Computed values

We ran PET-OMat-S (machine-learned potential) on UAsSe (P4/nmm) and found that its elastic constant C44 is 49.85 GPa, its Poisson's ratio (Hill average) is 0.248, its longitudinal speed of sound in a polycrystal is 3.772 km/s, its transverse speed of sound in a polycrystal is 2.183 km/s and its elastic Debye temperature is 257.2 K.
When the potassium aluminum selenide KAlSe2 (I-42d, no. 122) is calculated with GW (G₀W₀@r²SCAN), the calculated smallest direct gap is 4.520 eV.
When Cl (Cmce) at ambient pressure is measured, the volume is 29.05 Å³/atom (diffraction). When Cl (Cmce) (at 3 GPa) is calculated with LDA, the volume is 19.7 Å³ per atom.
When Li5PSe (P4/mmm) is calculated with RPA@r²SCAN, the formation energy is -1.03 eV per atom.
Measurements on ZrO2 (P21/c) find a volume of 11.88 Å³/atom (diffraction). We ran PBEsol on the zirconium oxide ZrO2 (P3121, no. 152) and found that its volume is 25.0 Å³ per atom.
We ran rVV10 on the titanium molybdenum rhenium sulfide TiMoReS6 (P3m1, no. 156) and found that its net magnetic moment is 0.03 μB per atom.
When the barium titanium selenide BaTiSe3 (P4mm, no. 99) is calculated with SOGGA, the bulk modulus is 60 GPa.
We ran PBEsol on Nb5VCoAu intermetallic (Pmm2, no. 25) and found that its density of states within about 0.2 eV of the Fermi level is 1.208 states/eV per atom.
We ran PBEsol on U2Fe3Sn intermetallic (P63/mmc, no. 194) (remark: doubtful) and found that its formation energy is -0.05 eV per atom.
When the zirconium titanium platinum silicide ZrTiPt2Si2 (R3m, no. 160) is calculated with HSE06, the lattice constant a is 4.213 Å, the lattice constant c is 20.75 Å, the density is 9.143 g/cm³ and the mean distance to the nearest neighbour is 2.531 Å.
When Ga0.5In0.5As (alloy, F-43m) is measured, the band gap is 0.72 eV (polycrystal, 300 K, direct, n = 5e16 to 2.5e18 cm-3, photoconductivity). When CuAu-I ordered InGaAs2 is calculated with HSE06, the calculated smallest direct gap is 0.673 eV and the median energy of the optical transitions is 4.339 eV.
We ran r2SCAN on Cr4Zn2CP (P-3m1) (remark: doubtful: it relaxed to a cell whose proportions differ from the given one's by over 8%) and found that its density of states within about 0.2 eV of the Fermi level is 0.687 states/eV per atom, its spin polarisation near the Fermi level is 46.18 % and its largest spin moment on one atom is 2.781 μB.